[r2SCAN+rVV10] PSe(302) surface (P21/c, no. 14): specific surface energy = 0.15 J/m²
[r2SCAN+U+rVV10] triclinic nickel metavanadate(120) surface (remark: perhaps lowered by a distortion): specific surface energy = 0.96 J/m²
[GGA-PBEsol] Y2MgGe2(211) surface (P4/mbm, no. 127): work function = 3.64 eV
[r2SCANh] Ag18BiIn8Al9O36 (P-3m1): average volume per atom = 12.9 Å3/atom
[r²SCAN] Hf4CoGa (P4/mcc, no. 124): net magnetization = 0.00 μ_B/atom
[r²SCAN] Rh4GaSi3 (Pm, no. 6): majority-minus-minority spin polarisation of the current = 0.00 %, smallest principal plasma frequency = 2.10 eV, plasma frequency maximized over polarization directions = 3.46 eV, resistivity × mean free path (ρλ) = 24.6 10⁻¹⁶ Ω m², ρ × λ (best axis) = 16.8 10⁻¹⁶ Ω m², ρ_0λ along the worst transport axis = 34.7 10⁻¹⁶ Ω m²
[TASK] chalcopyrite BeGeAs2: calculated bandgap energy = 1.26 eV
[r2SCAN0] Y8RuSi7O28 (Cm, no. 8): net magnetization = 0.05 μ_B/atom
[HSE] YSb15O24 (Pm, no. 6): calculated bandgap energy = 3.43 eV
[r2SCAN+rVV10] Au2Bi (Fd-3m): average volume per atom = 21.2 Å3/atom; vs measured: volume = 20.87 Å³/atom (diffraction)
[HSE06+D3] CaMg7In8Se16S4 (P3m1, no. 156): calculated electronic band gap E_g with SOC included = 1.55 eV, density ρ = 4.81 g cm⁻³, formation energy with respect to competing phases = 43 meV atom⁻¹
[r²SCAN] LaPO (Cmcm), (021) surface: specific surface energy = 0.51 J/m²